r2SCAN+rVV10 shifted to the HSE06 gap predicts that Cs2Ba3Cu2Sb2S10 (C2/m) has a n∞ of 2.37, a high-frequency relative permittivity of 5.61, a refractive index at 589 nm of 2.54, an optical anisotropy Δn in the long-wavelength limit of 0.260, an optical birefringence at 589 nm of 0.319 and a photon energy at which the direct absorption coefficient reaches 1 μm⁻¹ of 2.48 eV.
r2SCAN+U+rVV10 shifted to the HSE06 gap predicts that CoSeO4·5H2O (P-1, no. 2) has a n∞ of 1.60, a high-frequency relative permittivity of 2.56, a refractive index at 589 nm of 1.62, an optical anisotropy Δn in the long-wavelength limit of 0.017, an optical birefringence at 589 nm of 0.018 and an Abbe number Vd of 54.
r2SCAN+rVV10 shifted to the HSE06 gap gives Cs2CdZn2S4 (C2/m, no. 12) a n∞ of 2.20, a high-frequency relative permittivity of 4.82, a refractive index at 589 nm of 2.29, an optical anisotropy Δn in the long-wavelength limit of 0.060, an optical birefringence at 589 nm of 0.073 and an Abbe number Vd of 18.
r2SCAN shifted to the HSE06 gap gives K2AcIO6 (Fm-3m, no. 225) a n∞ of 1.79, a high-frequency relative permittivity of 3.19, a refractive index at 589 nm of 1.81, an Abbe number Vd of 47, a photon energy at which the direct absorption coefficient reaches 1 μm⁻¹ of 5.35 eV and a calculated E_onset − Eg of 0.79 eV.
r2SCAN+rVV10 shifted to the HSE06 gap predicts that C6H4BrNO3 (P21/c, no. 14) has a n∞ of 2.07, a high-frequency relative permittivity of 4.29, a refractive index at 589 nm of 2.60, an optical anisotropy Δn in the long-wavelength limit of 0.884, an optical birefringence at 589 nm of 1.763 and a photon energy at which the direct absorption coefficient reaches 1 μm⁻¹ of 2.31 eV.
r2SCAN+rVV10 shifted to the HSE06 gap predicts that W2MoTe4Se2 (P3m1, no. 156) has a n∞ of 3.70, a high-frequency relative permittivity of 13.7, a refractive index at 589 nm of 4.41, an optical anisotropy Δn in the long-wavelength limit of 0.804, an optical birefringence at 589 nm of 1.205 and a photon energy at which the direct absorption coefficient reaches 1 μm⁻¹ of 1.45 eV.
r2SCAN+rVV10 shifted to the HSE06 gap gives BaYAuSe2S (Cmcm, no. 63) a n∞ of 2.66, a high-frequency relative permittivity of 7.08, a refractive index at 589 nm of 2.90, an optical anisotropy Δn in the long-wavelength limit of 0.052, an optical birefringence at 589 nm of 0.085 and a photon energy at which the direct absorption coefficient reaches 1 μm⁻¹ of 2.45 eV.
r2SCAN+rVV10 shifted to the HSE06 gap gives RuOF2 (Pca21, no. 29) a n∞ of 2.63, a high-frequency relative permittivity of 6.90, a refractive index at 589 nm of 3.19, an optical anisotropy Δn in the long-wavelength limit of 0.069, an optical birefringence at 589 nm of 0.272 and a photon energy at which the direct absorption coefficient reaches 1 μm⁻¹ of 2.32 eV.
r2SCAN shifted to the HSE06 gap gives CaY2H8 (Immm, no. 71) a n∞ of 2.62, a high-frequency relative permittivity of 6.84, a refractive index at 589 nm of 3.01, an optical anisotropy Δn in the long-wavelength limit of 0.188, an optical birefringence at 589 nm of 0.441 and a photon energy at which the direct absorption coefficient reaches 1 μm⁻¹ of 2.36 eV.
r2SCAN+U shifted to the HSE06 gap gives MgGaCrO4 (P4122, no. 91) a n∞ of 1.92, a high-frequency relative permittivity of 3.68, a refractive index at 589 nm of 1.95, an optical anisotropy Δn in the long-wavelength limit of 0.007, an optical birefringence at 589 nm of 0.007 and an Abbe number Vd of 39.
r2SCAN+rVV10 shifted to the HSE06 gap gives C12H19BO3 (P-1) a n∞ of 1.67, a high-frequency relative permittivity of 2.80, a refractive index at 589 nm of 1.71, an optical anisotropy Δn in the long-wavelength limit of 0.250, an optical birefringence at 589 nm of 0.285 and an Abbe number Vd of 29.
r2SCAN+U shifted to the HSE06 gap gives FeAl2(PO4)3 (P1, no. 1) a n∞ of 1.52, a high-frequency relative permittivity of 2.32, a refractive index at 589 nm of 1.54, an optical anisotropy Δn in the long-wavelength limit of 0.015, an optical birefringence at 589 nm of 0.017 and an Abbe number Vd of 40.
r2SCAN+rVV10 shifted to the HSE06 gap predicts that C4H12N2S2Zn (C2/c, no. 15) has a n∞ of 1.75, a high-frequency relative permittivity of 3.06, a refractive index at 589 nm of 1.78, an optical anisotropy Δn in the long-wavelength limit of 0.049, an optical birefringence at 589 nm of 0.051 and an Abbe number Vd of 37.
r2SCAN+rVV10 shifted to the HSE06 gap gives Cs3LuAs2 (Ibam, no. 72) a n∞ of 2.41, a high-frequency relative permittivity of 5.79, a refractive index at 589 nm of 2.85, an optical anisotropy Δn in the long-wavelength limit of 0.075, an optical birefringence at 589 nm of 0.176 and a photon energy at which the direct absorption coefficient reaches 1 μm⁻¹ of 1.82 eV.
r2SCAN+rVV10 shifted to the HSE06 gap predicts that RbHgNpTe3 (Cmcm) has a n∞ of 2.71, a high-frequency relative permittivity of 7.35, a refractive index at 589 nm of 3.17, an optical anisotropy Δn in the long-wavelength limit of 0.253, an optical birefringence at 589 nm of 0.780 and a photon energy at which the direct absorption coefficient reaches 1 μm⁻¹ of 1.86 eV.
r2SCAN shifted to the HSE06 gap predicts that cubic double perovskite Ba2BiTaO6 has a n∞ of 2.18, a high-frequency relative permittivity of 4.74, a refractive index at 589 nm of 2.25, an Abbe number Vd of 23, a photon energy at which the direct absorption coefficient reaches 1 μm⁻¹ of 3.83 eV and a calculated E_onset − Eg of 0.11 eV.
r2SCAN+U shifted to the HSE06 gap gives RbFeMo2O8 (P-3, no. 147) a n∞ of 1.91, a high-frequency relative permittivity of 3.65, a refractive index at 589 nm of 1.97, an optical anisotropy Δn in the long-wavelength limit of 0.017, an optical birefringence at 589 nm of 0.014 and an Abbe number Vd of 21. In the lab, RbFeMo2O8 (P-3m1) shows an electronic permittivity of 4.01 (single crystal, in the basal plane, FTIR reflectivity).
r2SCAN+rVV10 shifted to the HSE06 gap gives tetragonal PbSnF4 a n∞ of 1.93, a high-frequency relative permittivity of 3.71, a refractive index at 589 nm of 1.99, an optical anisotropy Δn in the long-wavelength limit of 0.076, an optical birefringence at 589 nm of 0.094 and an Abbe number Vd of 21.
r2SCAN shifted to the HSE06 gap predicts that YGeF7 (P21, no. 4) has a n∞ of 1.45, a high-frequency relative permittivity of 2.10, a refractive index at 589 nm of 1.46, an optical anisotropy Δn in the long-wavelength limit of 0.016, an optical birefringence at 589 nm of 0.017 and an Abbe number Vd of 100.
r2SCAN shifted to the HSE06 gap predicts that BaZnBe2O4 (P-62c, no. 190) has a n∞ of 1.82, a high-frequency relative permittivity of 3.30, a refractive index at 589 nm of 1.84, an optical anisotropy Δn in the long-wavelength limit of 0.027, an optical birefringence at 589 nm of 0.033 and an Abbe number Vd of 40.
r2SCAN+U shifted to the HSE06 gap gives NiSc2SnO6 (R3) a n∞ of 2.01, a high-frequency relative permittivity of 4.04, a refractive index at 589 nm of 2.05, an optical anisotropy Δn in the long-wavelength limit of 0.042, an optical birefringence at 589 nm of 0.044 and an Abbe number Vd of 35.
r2SCAN+rVV10 shifted to the HSE06 gap predicts that NaAs4O6Br (Pnma, no. 62) has a n∞ of 1.99, a high-frequency relative permittivity of 3.94, a refractive index at 589 nm of 2.04, an optical anisotropy Δn in the long-wavelength limit of 0.154, an optical birefringence at 589 nm of 0.176 and an Abbe number Vd of 25.
r2SCAN shifted to the HSE06 gap predicts that BaSr3Si2 (Pmc21, no. 26) has a n∞ of 3.64, a high-frequency relative permittivity of 13.3, a refractive index at 589 nm of 4.08, an optical anisotropy Δn in the long-wavelength limit of 0.112, an optical birefringence at 589 nm of 0.445 and a photon energy at which the direct absorption coefficient reaches 1 μm⁻¹ of 0.57 eV.
r2SCAN+rVV10 shifted to the HSE06 gap gives LiPb2YTe4 (P2/m) a n∞ of 3.36, a high-frequency relative permittivity of 11.3, a refractive index at 589 nm of 4.17, an optical anisotropy Δn in the long-wavelength limit of 0.119, an optical birefringence at 589 nm of 0.125 and a photon energy at which the direct absorption coefficient reaches 1 μm⁻¹ of 1.84 eV.
r2SCAN shifted to the HSE06 gap gives Na2Zn3Cl8 (R-3m, no. 166) a n∞ of 1.75, a high-frequency relative permittivity of 3.06, a refractive index at 589 nm of 1.78, an optical anisotropy Δn in the long-wavelength limit of 0.019, an optical birefringence at 589 nm of 0.021 and an Abbe number Vd of 43.
r2SCAN shifted to the HSE06 gap + SOC gives AuInZrTe3 (P21/m, no. 11) a n∞ of 4.56, a high-frequency relative permittivity of 20.8, a refractive index at 589 nm of 4.00, an optical anisotropy Δn in the long-wavelength limit of 0.860, an optical birefringence at 589 nm of 0.459 and a photon energy at which the direct absorption coefficient reaches 1 μm⁻¹ of 0.39 eV.
r2SCAN+rVV10 shifted to the HSE06 gap predicts that KYGeSe4 (P21, no. 4) has a n∞ of 2.40, a high-frequency relative permittivity of 5.74, a refractive index at 589 nm of 2.57, an optical anisotropy Δn in the long-wavelength limit of 0.145, an optical birefringence at 589 nm of 0.200 and a photon energy at which the direct absorption coefficient reaches 1 μm⁻¹ of 2.72 eV.
r2SCAN shifted to the HSE06 gap predicts that BeS (P63mc) has a n∞ of 2.22, a high-frequency relative permittivity of 4.93, a refractive index at 589 nm of 2.28, an optical anisotropy Δn in the long-wavelength limit of 0.003, an optical birefringence at 589 nm of 0.003 and an Abbe number Vd of 33.
r2SCAN+rVV10 shifted to the HSE06 gap gives K6Po2Se (Immm, no. 71) a n∞ of 1.93, a high-frequency relative permittivity of 3.74, a refractive index at 589 nm of 2.10, an optical anisotropy Δn in the long-wavelength limit of 0.003, an optical birefringence at 589 nm of 0.003 and a photon energy at which the direct absorption coefficient reaches 1 μm⁻¹ of 2.55 eV.
r2SCAN shifted to the HSE06 gap predicts that Y3AgSnS7 (P63, no. 173) has a n∞ of 2.62, a high-frequency relative permittivity of 6.87, a refractive index at 589 nm of 2.80, an optical anisotropy Δn in the long-wavelength limit of 0.064, an optical birefringence at 589 nm of 0.077 and a photon energy at which the direct absorption coefficient reaches 1 μm⁻¹ of 2.77 eV.
r2SCAN shifted to the HSE06 gap + SOC predicts that Na2Mg2BiAs (P4mm, no. 99) has a n∞ of 3.03, a high-frequency relative permittivity of 9.18, a refractive index at 589 nm of 3.53, an optical anisotropy Δn in the long-wavelength limit of 0.102, an optical birefringence at 589 nm of 0.184 and a photon energy at which the direct absorption coefficient reaches 1 μm⁻¹ of 0.99 eV.
r2SCAN shifted to the HSE06 gap predicts that Rh2S3 (R-3, no. 148) has a n∞ of 4.52, a high-frequency relative permittivity of 20.4, a refractive index at 589 nm of 3.95, an optical anisotropy Δn in the long-wavelength limit of 0.036, an optical birefringence at 589 nm of 0.813 and a photon energy at which the direct absorption coefficient reaches 1 μm⁻¹ of 0.99 eV.